Simulation summary

compound  symmetry  system  functional  V/N [Å³/atom]  experiment
F$_3$OV  P2$_1$/c, no. 14  biaxial ε$_∥$ = -1.5%, (010) plane  PBE+D3(BJ)  13.7  unstrained F3OV (P21/c): volume 13.02 Å³/atom (183 K, diffraction)